We ran MACE-MPA-0 (machine-learned potential) on Ba3Mg2Zn (#123) and found that its volume is 38.5 Å³/atom. When Cs2Y2S3Te (#156) is calculated with HSE06, the volume is 31.3 Å³/atom. In experiments on Li3SmBi2 (P-3m1), the volume is 22.88 Å³/atom (200 K, diffraction). When Li3SmBi2 (P-3m1) is calculated with PBEsol, the volume is 23.1 Å³/atom. We ran HSE06 on SrLa3Pd4As4 (#12) and found that its volume is 22.6 Å³/atom. When Ti2TaGe2 (P4/mbm) is calculated with r2SCAN+D3(BJ)-ATM, the volume is 15.8 Å³/atom. We ran rev-vdW-DF2 on Np2O2IBr (Imma) and found that its volume is 22.6 Å³/atom. When Ba2Ga3Al4Ge (P-4m2) is calculated with r2SCAN+D3(BJ), the volume is 22.3 Å³/atom. We ran PBEsol on AgCu9 (#65) and found that its volume is 11.9 Å³/atom. When CdHg4SeS4 (#1) is calculated with Stillinger-Weber (force field), the volume is 25.6 Å³/atom. We ran PBEsol on Sn2TiPtS4Te4 (#8) and found that its volume is 25.6 Å³/atom. When Cs2LuAgF6 (#225) is calculated with r2SCAN, the volume is 19.2 Å³/atom. When La2CoAuC (#123) is calculated with PET-OMat-S (machine-learned potential), the volume is 21.1 Å³/atom. We ran r2SCAN+SOC on TiNb3 (#225) and found that its volume is 17.7 Å³/atom. We ran PBEsol on Co4Pt4Ni5Rh (Pm) and found that its volume is 12.3 Å³/atom. We ran rVV10 on TiCr2Te6 (#12) and found that its volume is 27.1 Å³/atom. When WTa6 (#12) is calculated with r2SCAN, the volume is 17.7 Å³/atom.